DFT results

- hexagonal B2NP in No. 187: GFN1-xTB (tight binding) (remark: doubtful: it relaxed to a cell whose proportions differ from the given one's by over 8%) arithmetic mean of the Voigt and Reuss shear moduli 18.16 GPa, VRH Young's modulus 51.59 GPa, C11 402.7 GPa, C12 392.1 GPa, C13 12.02 GPa, C33 30.93 GPa
- Mg4SeTe3 in Pmm2: DFT-PBEsol arithmetic mean of the Voigt and Reuss shear moduli 12.45 GPa, VRH Young's modulus 33.74 GPa, Poisson's ratio (Voigt–Reuss–Hill average) 0.355, speed of sound (longitudinal, polycrystalline) 3.875 km s⁻¹, polycrystalline shear wave velocity 1.836 km s⁻¹
- MnHfO3 in R-3: SevenNet-l3i5 (machine-learned potential) arithmetic mean of the Voigt and Reuss shear moduli 50.53 GPa, VRH Young's modulus 135.7 GPa, Poisson's ratio (Voigt–Reuss–Hill average) 0.343, speed of sound (longitudinal, polycrystalline) 5.309 km s⁻¹, polycrystalline shear wave velocity 2.597 km s⁻¹, θD from elastic constants 374.5 K
- trigonal Ga3P2Sb in No. 156, on the lattice of In3P2Sb: DFT-PBEsol arithmetic mean of the Voigt and Reuss shear moduli 27.07 GPa, VRH Young's modulus 55.44 GPa, C11 56.06 GPa, C12 4.67 GPa, C13 -1.39 GPa, C33 58.83 GPa
- TiInN2 in P4/mmm: PET-OMat-S (machine-learned potential) arithmetic mean of the Voigt and Reuss shear moduli 90.97 GPa, VRH Young's modulus 235.5 GPa, C11 366.1 GPa, C12 117.5 GPa, C13 131.6 GPa, C33 246.9 GPa
- ZnTe in F-43m: PET-OMAD-S (machine-learned potential) arithmetic mean of the Voigt and Reuss shear moduli 23.11 GPa, VRH Young's modulus 59.91 GPa, C11 68.45 GPa, C12 39.31 GPa, C44 31.48 GPa; vs experiment: shear modulus 23.4 GPa, Young's modulus 61.3 GPa (bulk sample, nanoindentation), C11 71.3 GPa (300 K), C12 40.8 GPa (zincblende, 298 K), C44 31.15 GPa (cubic, single crystal, 298 K, constant E)
- tetragonal Ba2ScTaO6 in No. 123: SevenNet-l3i5 (machine-learned potential) arithmetic mean of the Voigt and Reuss shear moduli 87.91 GPa, VRH Young's modulus 218.3 GPa, C11 288.9 GPa, C12 86.75 GPa, C13 76.68 GPa, C33 219.9 GPa
- tetragonal Al4P2AsSb in No. 111: GFN1-xTB (tight binding) arithmetic mean of the Voigt and Reuss shear moduli 23.69 GPa, VRH Young's modulus 62.88 GPa, C11 87.87 GPa, C12 49.57 GPa, C13 46.80 GPa, C33 84.77 GPa
- hexagonal TaNb4N5 in No. 187: PET-OMat-S (machine-learned potential) arithmetic mean of the Voigt and Reuss shear moduli 213.4 GPa, VRH Young's modulus 524.4 GPa, C11 589.1 GPa, C12 184.6 GPa, C13 151.8 GPa, C33 755.8 GPa
- monoclinic HfTiN2 in No. 12: PET-MAD-S 1.6 (machine-learned potential) arithmetic mean of the Voigt and Reuss shear moduli 141.5 GPa, VRH Young's modulus 352.2 GPa, Poisson's ratio (Voigt–Reuss–Hill average) 0.245, speed of sound (longitudinal, polycrystalline) 6.508 km s⁻¹, polycrystalline shear wave velocity 3.783 km s⁻¹, θD from elastic constants 567.4 K
- monoclinic PtNi3GeSi3 in No. 6: MACE-MPA-0 (machine-learned potential) arithmetic mean of the Voigt and Reuss shear moduli 68.21 GPa, VRH Young's modulus 179.1 GPa, Poisson's ratio (Voigt–Reuss–Hill average) 0.312, speed of sound (longitudinal, polycrystalline) 5.510 km s⁻¹, polycrystalline shear wave velocity 2.877 km s⁻¹, θD from elastic constants 404.5 K
- trigonal In3As2Sb in No. 156: PET-OMat-S (machine-learned potential) arithmetic mean of the Voigt and Reuss shear moduli 19.90 GPa, VRH Young's modulus 51.58 GPa, C11 70.93 GPa, C12 28.16 GPa, C13 24.69 GPa, C33 82.34 GPa